Computed values

Formula	Symmetry	Case	Theory	Remark	Result	experiment
Ca/O co-doped Al0.75Sc0.25N (2.08% Ca on metal sites, 2.08% O on anion sites) constrained to the flat-layered hexagonal geometry	-	stress-free, one quasi-random Al35Sc12CaN47O cell	r2SCAN	not checked against measurements	a-axis lattice constant 3.410 angstrom; c-axis length 4.274 angstrom	-
Mg/Mo co-doped zinc-blende AlN (37.5% Mg and 12.5% Mo, as fractions of cation sites)	-	stress-free, one quasi-random Al24Mg18Mo6N48 cell	PBEsol	not checked against measurements	a-axis lattice constant 4.546 angstrom	-
Zn/Zr co-substituted wurtzite GaN with cation-site fractions of 8.33% Zn and 8.33% Zr	-	(0001) film at +2% biaxial strain, one quasi-random Ga40Zn4Zr4N48 cell	r2SCAN	not checked against measurements	a-axis lattice constant 3.295 angstrom; c-axis length 5.140 angstrom	-
halite-structured Al0.75Sc0.25N with a cation-site Be occupancy of 8.33% and an anion-site O occupancy of 8.33%	-	stress-free, one quasi-random Al32Sc12Be4N44O4 cell	PBEsol	not checked against measurements	a-axis lattice constant 4.165 angstrom	-
ZrO2:Ho (Pca2₁, 6.25% cation-site substitution, 1.56% of O sites vacant for charge balance)	-	stress-free, one quasi-random Zr30Ho2O63 cell	r2SCAN	not checked against measurements	a-axis lattice constant 5.296 angstrom; cell parameter b 5.088 angstrom; c-axis length 5.125 angstrom	-
rocksalt-structured Zn0.67Mg0.33O with substitutional Hf (4.17% of cation sites) and charge-compensating cation vacancies (4.17% of cation sites)	-	stress-free, one quasi-random Zn28Mg16Hf2O48 cell	LDA	not checked against measurements	a-axis lattice constant 4.213 angstrom	-
layered hexagonal phase of AlN containing boron at 8.33% and gadolinium at 8.33% of the cation sites, constrained to stay flat	-	stress-free, one quasi-random Al40B4Gd4N48 cell	r2SCAN+rVV10	not checked against measurements	a-axis lattice constant 3.312 angstrom; c-axis length 4.317 angstrom	-
zinc blende GaN with Li on 4.17% of the cation sites and Si on 8.33% of the cation sites	-	stress-free, one quasi-random Ga42Si4Li2N48 cell	r2SCAN+rVV10	not checked against measurements	a-axis lattice constant 4.462 angstrom	-
zinc blende Al0.75Sc0.25N with C on 4.17% of the anion sites and O on 4.17% of the anion sites	-	stress-free, one quasi-random Al36Sc12C2N44O2 cell	LDA	not checked against measurements	a-axis lattice constant 4.464 angstrom	-
Be/Si co-doped zinc-blende GaN (8.33% Be and 8.33% Si, as fractions of cation sites)	-	stress-free, one quasi-random Ga40Be4Si4N48 cell	PBEsol	not checked against measurements	a-axis lattice constant 4.428 angstrom	-
(110)-oriented SrTiO3/SrSnO3 perovskite superlattice	-	1 and 1 cation planes in turn, stress-free, space group P21, pseudocubic axes a ≤ b	LDA	not checked against measurements	a-axis lattice constant 3.926 angstrom; unit-cell edge length b 3.929 angstrom; cell length c 3.954 angstrom; cell volume per formula unit 60.99 Å^3; mean octahedron–anion–octahedron bond angle 161.7 deg; largest deviation of α, β or γ from 90° 0.2 deg	-
polar orthorhombic (Pca21) ZrO2 with Mg on 6.25% of the cation sites and Mo on 6.25% of the cation sites	-	stress-free, one quasi-random Zr28Mg2Mo2O64 cell	PBEsol	not checked against measurements	a-axis lattice constant 5.249 angstrom; cell parameter b 5.027 angstrom; c-axis length 5.059 angstrom	-
wurtzite AlN with Sr on 12.5% of the cation sites and Hf on 12.5% of the cation sites	-	stress-free, one quasi-random Al36Sr6Hf6N48 cell	PBEsol	not checked against measurements	a-axis lattice constant 3.277 angstrom; c-axis length 5.159 angstrom	-
polar orthorhombic (Pca21) HfO2 with Al on 12.5% of the cation sites and Mo on 6.25% of the cation sites	-	stress-free, one quasi-random Hf26Al4Mo2O64 cell	r2SCAN	not checked against measurements	a-axis lattice constant 5.295 angstrom; cell parameter b 4.981 angstrom; c-axis length 5.028 angstrom	-
FeAl	Pm-3m	-	r2SCAN	a lower, probably false magnetic state was set aside	cell parameter a 2.840 angstrom	a = 2.903 Å (CsCl type)
layered hexagonal phase of GaN containing lithium at 12.5% and phosphorus at 12.5% of the cation sites, constrained to stay flat	-	stress-free, one quasi-random Ga36Li6P6N48 cell	PBEsol	not checked against measurements	a-axis lattice constant 3.283 angstrom; c-axis length 4.605 angstrom	-
perovskite-type SrZrO3 incorporating 1 Sc on the Zr sublattice and 1 H in the interstices per 8 formula units	-	lowest arrangement found, stress-free, space group P1, pseudocubic axes a ≤ b ≤ c	PBEsol	not checked against measurements	a-axis lattice constant 4.078 angstrom; unit-cell edge length b 4.096 angstrom; cell length c 4.100 angstrom; cell volume per formula unit 68.47 Å^3; mean octahedron–anion–octahedron bond angle 154.6 deg; largest deviation of α, β or γ from 90° 0.7 deg	-
Sr/Ti co-doped zinc-blende GaN (25% Sr and 25% Ti, as fractions of cation sites)	-	stress-free, one quasi-random Ga24Sr12Ti12N48 cell	PBEsol	not checked against measurements	a-axis lattice constant 4.771 angstrom	-
C4 Os1 Sc3	Immm, No. 71	-	r2SCAN	the lattice has imaginary phonons at 295 K in one or more functionals	cell parameter a 3.3411 angstrom; cell parameter along the b axis 4.4723 angstrom; unit cell dimension c 12.3445 angstrom	a = 3.328, b = 4.48, c = 12.359 Å (powder X-ray diffraction, on the paper's own axes)
layered hexagonal phase of AlN containing calcium at 16.7% and silicon at 16.7% of the cation sites, constrained to stay flat	-	clamped to the wurtzite phase's (0001) plane at +2% biaxial strain, one quasi-random Al32Ca8Si8N48 cell	r2SCAN	not checked against measurements	a-axis lattice constant 3.249 angstrom; c-axis length 4.541 angstrom	-
layered hexagonal phase of AlN containing magnesium at 8.33% and zirconium at 8.33% of the cation sites, constrained to stay flat	-	clamped to the wurtzite phase's (0001) plane at -3% biaxial strain, one quasi-random Al40Mg4Zr4N48 cell	LDA	not checked against measurements	a-axis lattice constant 3.063 angstrom; c-axis length 4.621 angstrom	-
layered hexagonal (held flat) GaN with Zn on 12.5% of the cation sites and Sn on 12.5% of the cation sites	-	stress-free, one quasi-random Ga36Zn6Sn6N48 cell	LDA	not checked against measurements	a-axis lattice constant 3.326 angstrom; c-axis length 4.747 angstrom	-
rocksalt CaO with 1 Ca replaced by Sr in a supercell of 16 formula units	-	stress-free, space group Im-3m, pseudocubic axes a ≤ b ≤ c	LDA	not checked against measurements	a-axis lattice constant 4.731 angstrom; unit-cell edge length b 4.731 angstrom; cell length c 4.731 angstrom; cell volume per formula unit 26.48 Å^3	-
polar orthorhombic (Pca21) Hf0.5Zr0.5O2 with La on 3.12% of the cation sites and H on 1.56% of the anion sites	-	stress-free, one quasi-random Zr16Hf15LaO63H cell	r2SCAN+rVV10	not checked against measurements	a-axis lattice constant 5.262 angstrom; cell parameter b 5.057 angstrom; c-axis length 5.082 angstrom	-